At the DFT-LDA level, CaIrO3 (space group Cmcm) shows a computed band gap of 0.00 eV. As measured, CaIrO3 (Cmcm) has a band gap of 0.34 eV (post-perovskite, resistivity).
At the DFT (PBEsol) level, In3Al4P3As4 (space group R3m) (-0.8% uniaxial strain along [0001]) shows a computed band gap of 0.90 eV.
At the r2SCAN+rVV10 level, HfMoN2 (space group #187) (+1.5% biaxial strain in the (11-20) plane) shows a computed band gap of 0.00 eV.
According to GLLB-SC, WMoSe2Te2 (space group #156) (at 1.5 GPa) has a computed band gap of 0.88 eV.
According to DFT-LDA, MnIrIn2 (space group #225) (at 3 GPa) has a computed band gap of 0.00 eV.
At the GW (G0W0 from PBE) level, wurtzite SiGe (space group P63mc) shows a computed band gap of 0.80 eV. Measurements on Si0.5Ge0.5 (alloy, amorphous) find an optical gap of 1.43 eV (film, hydrogenated a-Si,Ge:H, about 50 at.% Ge, magnetron sputtered, Tauc plot).
According to DFT-LDA, SnGe4STe4 (space group #160) (+1.6% biaxial strain in the (0001) plane) has a computed band gap of 0.58 eV.
According to DFT-LDA, Ge3Si3N8 (space group #146) has a computed band gap of 3.26 eV.
At the DFT (PBE) level, YSc2Al2N5 (space group #160) (+1.5% biaxial strain in the (10-10) plane) shows a computed band gap of 0.28 eV.
According to DFT (PBEsol), Nb3P (space group #121) (on the lattice of Mo3P) has a computed band gap of 0.00 eV. In the lab, unstrained Nb3P (Ti3P type (tP32), P42/n) shows a band gap of 0 eV (a metal, no gap).
According to HSE06@PBE, BaSrHf2O6 (space group #123) has a computed band gap of 5.39 eV.
At the DFT (PBE) level, L10 PtPd (space group #123) shows a computed band gap of 0.00 eV.
According to DFT (PBE), C (space group Fd-3m) has a computed band gap of 4.14 eV. Measurements on it find a band gap of 5.4 eV (diamond, 300 K).
At the HSE06@PBE level, 10H-silicon carbide (space group #156) shows a computed band gap of 2.96 eV. In the lab, SiC (6H, P63mc) shows a band gap of 3.0 eV (indirect).
At the DFT-LDA level, LaScTe3 (space group P3m1) shows a computed band gap of 0.94 eV.
At the HSE06@PBE level, cesium chloride (space group #194) shows a computed band gap of 5.75 eV. Measurements on CsCl (Pm-3m) find a band gap of 8.3 eV.